hexagonal PdTe (uniaxial strain ∥ [0001]: -2.25%) was studied in HSE06, where its calculated E$_{g}$ equals 0.00 eV. When unstrained PdTe (P63/mmc) is measured, the band gap is 0 eV (a metal, no gap).
D022-Mn$_{3}$Ga (uniaxial strain ∥ [001]: -1%) was studied in r2SCAN+rVV10, where its calculated E$_{g}$ equals 0.00 eV. As measured, unstrained Mn3Ga (tetragonal DO22, I4/mmm) has a band gap of 0 eV (a metal, no gap).
AuBe5-type ZrNi$_{5}$ was studied in rMS-RPBEl, where its calculated E$_{g}$ equals 0.00 eV. As measured, it has a band gap of 0 eV (AuBe5 type, a metal, no gap).
Within HSEsol, Ag2 Mg1 S4 Si1 in Pmn2$_{1}$ is found to have a calculated E$_{g}$ of 2.75 eV.
Within N12, Nb4ZnSnC2 in P-6m2 is found to have a calculated E$_{g}$ of 0.00 eV.
ordered CdIn$_{0.5}$Al$_{1.5}$O$_{4}$ in R-3m was studied in evGW0@r2SCAN, where its calculated E$_{g}$ equals 3.86 eV.
Within r2SCAN+rVV10, cinnabar (HgS) is found to have a calculated E$_{g}$ of 1.64 eV. In the lab, it shows a band gap of 2.0 eV.
Within HSE06+D3(BJ), Bi1 S4 Se2 Y3 in Pm is found to have a calculated E$_{g}$ of 2.53 eV.
Within HSE06, Mo2 Se2 Te4 W1 in P-6m2 is found to have a calculated E$_{g}$ of 0.95 eV.
Within HSE06, Al1 Mg6 Si1 in P4/mmm is found to have a calculated E$_{g}$ of 0.00 eV.
Within GLLB-SC, B2 C2 Sr1 in I4/mcm is found to have a calculated E$_{g}$ of 1.33 eV.
Within PBEsol, Rh1 Sr1 Zn1 in Imma is found to have a calculated E$_{g}$ of 0.00 eV.